Compound, Space group, Case, Theory, Remark, Result, measured
YNiAl2, Cmcm, -, BEEF-vdW, -, volume 17.9 Å³/atom, -
LaRu2SiAs, I4mm, -, r²SCAN, -, lattice constant a 4.222 Å; lattice constant c 10.21 Å; density 8.105 g/cm³; mean distance to the nearest neighbour 2.564 Å; shortest distance from La to its first shell of neighbours 3.271 Å; longest distance from La to its first shell of neighbours 4.222 Å, -
In2Al4P3Sb3, P3m1, -1% biaxial strain parallel to (11-20), BEEF-vdW, -, volume 27.0 Å³/atom, -
NaK2AgO2, I4/mmm, -, HSE, -, formation energy -0.90 eV/atom, -
MgPt6Pd, Fm-3m, -, GGA-PBEsol, -, calculated band gap 0.00 eV, -
In2ICl, C2/m, -, GGA-PBEsol, -, transverse speed of sound in a polycrystal 1.237 km/s; elastic Debye temperature 123.4 K, -
HfTiPd2W2, Imm2, under uniaxial strain of +2.25% in the [010] direction, PET-OMat-S (machine-learned potential), -, volume 17.4 Å³/atom, -
SnZr3STe7, P3m1, -, rVV10, -, bulk modulus 29 GPa, -
Mo2SiGe3, Cm, -, HSE, doubtful: it includes the strain energy of another functional's geometry, formation energy -0.26 eV/atom, -
RuIn3, P42/mnm, +1% biaxial strain parallel to (110), r²SCAN, -, lattice constant a 7.034 Å; lattice constant c 7.372 Å; density 8.115 g/cm³; mean distance to the nearest neighbour 2.679 Å; shortest distance from Ru to its first shell of neighbours 2.639 Å; longest distance from Ru to its first shell of neighbours 3.133 Å, "unstrained RuIn3 (P42/mnm): a = 7.003, c = 7.247 Å (diffraction)"
Sc2TiNbO7, Cm, -, r²SCAN, -, lowest optical phonon at the zone centre (negative if imaginary) 101.2 cm⁻¹, -
NbIr2Cu, I4/mmm, -, PET-OMat-S (machine-learned potential), -, formation energy -0.36 eV/atom, -
InGaAl2Sb4, I-4, -, PET-OMat-S (machine-learned potential), -, lowest optical phonon at the zone centre (negative if imaginary) 51.91 cm⁻¹, -
Re2NiSn3, Cmmm, -, vdW-DF-C09, -, density of states within about 0.4 eV of the Fermi level 0.560 states/eV per atom, -
alpha-SnS, Pnma, -0.75% biaxial strain in the (001) plane, GGA-PBEsol, doubtful: it relaxed to a cell whose proportions differ from the given one's by over 8%, volume 23.2 Å³/atom, unstrained SnS (Pnma): volume 24.19 Å³/atom (diffraction)
BaSrTiNbO6, F-43m, -, HSE, -, density of states within about 0.2 eV of the Fermi level 0.185 states/eV per atom, -